Computed values

| Compound | Space group | experiment | Method | Mean atomic volume [A^3/atom] |
|---|---|---|---|---|
| La₂WO₅(O₂) | P3, trigonal | - | r2SCAN+rVV10 | 13.5 |
| K₄BeP₂ | Fdd2, orthorhombic | K4BeP2 (R-3m): volume = 32.36 Å³/atom (diffraction) | r²SCAN | 31.3 |